DFT results

PET-OMat-S (machine-learned potential) run on Ni₃Pd in Pmmm finished: volume = 12.0 Å³ per atom
MACE-MPA-0+D3(BJ) (machine-learned potential) run on Al₃O₆Y in R3̄ finished: formation energy = -3.33 eV per atom
DFT (PBE) run on B2 CoHf finished: volume = 15.8 Å³ per atom; vs experimental value: volume = 15.84 Å³/atom (diffraction)
DFT (PBE) run on Bi₄ClO₄P in C2/m, ε_biax = -3% in the (001) plane finished: energy relative to the unstrained cell = 14.92 meV/atom, mean in-plane stress, positive in tension = -4.054 GPa
PBE+U run on CoCr₂O₆Sr₂ in I4/mmm finished: lattice constant a = 3.590 Å, lattice constant c = 22.07 Å
PET-MAD-S 1.6 (machine-learned potential) run on Zn5S4Se in R3m finished: formation energy = -0.99 eV per atom
DFT (PBE) run on Ge₉Si in I4̄m2 finished: volume = 23.7 Å³ per atom
DFT-LDA run on LaNiGa2 in Cmmm, +1.5% biaxial strain in the (001) plane finished: lattice constant a = 4.221 Å, lattice constant b = 17.51 Å, lattice constant c = 4.100 Å, density = 7.388 g/cm³, mean distance to the nearest neighbour = 2.602 Å, shortest distance from Ni to its first shell of neighbours = 2.401 Å
DFT (PBEsol) run on Al4As3Sb in Pmm2, -0.8% biaxial strain in the (100) plane finished: energy relative to the unstrained cell = 1.348 meV/atom, mean in-plane stress, positive in tension = -1.101 GPa
DFT (PBE) run on BaCaO₆Ti₂ in P4/mmm, ε_biax = +4.5% in the (110) plane, all other strains zero (remark: doubtful) finished: hole mass (harmonic mean over directions) = 1.289 m_e
PW91 run on PtO2, sheet, +1.6% biaxial strain in its plane finished: energy relative to the unstrained cell = 7.592 meV/atom, mean in-plane stress, positive in tension = 2.566 N/m
DFT (PBEsol) run on C₂SiTi in R3m finished: static dielectric constant = 20.1
PET-MAD-S 1.6 (machine-learned potential) run on Al4PSb3 in P-4m2, +3% shear strain between [001] and [110] finished: lowest optical phonon at the zone centre (negative if imaginary) = 60.84 cm⁻¹
DFT (PBE) run on O₄Y₂Zn in R3m finished: density = 4.939 g/cm³, mean distance to the nearest neighbour = 2.120 Å, lattice constant a = 3.658 Å, lattice constant c = 26.74 Å, mean distance from the Y site to its first shell of neighbours = 2.264 Å
HSE06 hybrid DFT run on Zn3SeTe2 in I-4m2 finished: computed smallest direct gap = 2.113 eV
PET-OMat-S (machine-learned potential) run on Ga2AlP3 in P-3m1 finished: volume = 16.9 Å³ per atom
r2SCAN meta-GGA run on O₄RuTi in P4̄2₁m, ε_biax = +1% in the (100) plane finished: lattice constant c = 5.973 Å, density = 5.593 g/cm³, mean distance to the nearest neighbour = 1.933 Å, shortest distance from Ru to its first shell of neighbours = 1.936 Å, longest distance from Ru to its first shell of neighbours = 2.028 Å, strain normal to the (100) plane = -1.427 %
r2SCAN meta-GGA run on NaLiTa2O6 in R32 finished: volume = 11.3 Å³ per atom
r2SCAN meta-GGA run on HfO₄Sn in Cmmm, at 8 GPa finished: volume = 11.9 Å³ per atom
DFT (PBE) run on Al₂GaInSb₄ in P4̄2m finished: computed smallest direct gap = 0.268 eV
DFT (PBE) run on RbKDy2S4 in C2/m, -2% biaxial strain in the (001) plane finished: lattice constant a = 14.93 Å, lattice constant b = 3.995 Å, lattice constant c = 7.145 Å, density = 4.560 g/cm³, mean distance to the nearest neighbour = 2.863 Å, shortest distance from K to its first shell of neighbours = 3.189 Å
r2SCAN meta-GGA run on HfN₄Nb₂Ta in P2/m, at 7.5 GPa finished: lattice constant a = 5.385 Å, lattice constant b = 3.115 Å, lattice constant c = 5.399 Å, density = 11.69 g/cm³, mean distance to the nearest neighbour = 2.184 Å, shortest distance from Hf to its first shell of neighbours = 2.181 Å
DFT (PBEsol) run on ILa₂Ni₂ in P6̄m2 finished: formation energy = -0.79 eV per atom
DFT (PBE) run on Sr3TiRu2O9 in Cmmm, +2.25% uniaxial strain along [100] finished: magnetic moment = 0.23 μB per atom
DFT (PBE) run on Ge₂O₈SiSn in Cmm2, ε_biax = +1% in the (001) plane finished: hole mass (harmonic mean over directions) = 1.444 m_e, energy relative to the unstrained cell = 1.682 meV/atom, mean in-plane stress, positive in tension = 3.059 GPa
DFT (PBEsol) run on Pd3Ni3GeSi2 in P-6, +1.6% biaxial strain in the (0001) plane finished: lattice constant a = 6.248 Å, lattice constant c = 3.382 Å, density = 9.065 g/cm³, mean distance to the nearest neighbour = 2.380 Å, shortest distance from Si to its first shell of neighbours = 2.314 Å, longest distance from Si to its first shell of neighbours = 2.489 Å
DFT (PBEsol) run on CoMnCS in Pmn21 finished: volume = 10.6 Å³ per atom
DFT (PBEsol) run on Ag₃Al₈Ti in C222 finished: density = 4.639 g/cm³, mean distance to the nearest neighbour = 2.695 Å, lattice constant a = 5.345 Å, lattice constant b = 9.166 Å, lattice constant c = 8.581 Å, mean distance from the Ag site to its 10 nearest neighbours = 2.723 Å
PET-MAD-S 1.6+D3(BJ) (machine-learned potential) run on K₅NaTe₃ in P6̄2m finished: volume = 41.1 Å³ per atom
PBE+D3(BJ) run on SSe₇W₄ in P3m1 finished: lattice constant a = 3.264 Å, lattice constant c = 25.42 Å, density = 9.348 g/cm³, mean distance to the nearest neighbour = 2.515 Å, shortest distance from Se to its first shell of neighbours = 2.533 Å, longest distance from Se to its first shell of neighbours = 2.540 Å
PBE0@PBE run on CdGePbS₄ in I4̄ finished: computed smallest direct gap = 3.846 eV
HSE06@PBE run on BiF3 in Pnma, -1.5% biaxial strain in the (001) plane finished: computed smallest direct gap = 5.912 eV